Simulation summary

| compound | space group | case | lab value | method | atomic volume [A^3/atom] |
|---|---|---|---|---|---|
| Cu5Pt | P4/mmm, #123 | - | - | BEEF-vdW | 13.0 |
| Sc2Te3 (scandium sesquitelluride) | Fddd, #70 | at p = 0.5 GPa | Sc2Te3 (Fddd) at ambient pressure: volume 29.41 Å³/atom (298 K, diffraction) | DFT (r2SCAN) | 30.0 |
| ScTa3 | Fm-3m, #225 | - | - | SevenNet-l3i5 (machine-learned potential) | 19.0 |
| PbHfS3 | R3c | -1.6% biaxial strain in the (0001) plane | unstrained PbHfS3 (Pnma): volume 23.40 Å³/atom (diffraction) | hybrid DFT (HSE06) | 23.4 |
| CdI6Pb2 | P-31m, #162 | - | - | DFT (LDA) | 36.5 |
| Ba3MgTa2Se9 | P-3m1 | - | - | DFT (r2SCAN) | 27.3 |
| NbS | P-6m2 | - | volume 15.55 Å³/atom (diffraction) | rev-vdW-DF2 | 15.7 |
| Nb3Ni4 | I4/mmm, #139 | +1.5% isotropic strain within the (110) plane | - | DFT (r2SCAN) | 14.0 |
| C5Mo2Si2W | P3m1, #156 | - | - | DFT-PBEsol | 11.7 |
| Pt4S10Sn | C2/m, #12 | at p = 3 GPa | - | r2SCAN+D3(BJ) | 18.2 |
| Pb3S4Zn | P-43m, #215 | - | - | DFT (LDA) | 29.2 |
| Ba2La2ZnW2O12 | R-3 | - | - | DFT-PBEsol | 13.3 |
| Co2Pd2GeSi | P4mm | - | - | TM | 13.6 |
| Al7Co2Cu2Ni3 | Amm2, #38 | -2% isotropic strain within the (010) plane | - | DFT (r2SCAN) | 11.5 |
| Al5As4In2Sb3 | R3m, #160 | +0.75% [0001] uniaxial strain | - | DFT-PBEsol | 27.1 |
| LaMgPd2 | R-3m, #166 | - | - | SCAN | 21.6 |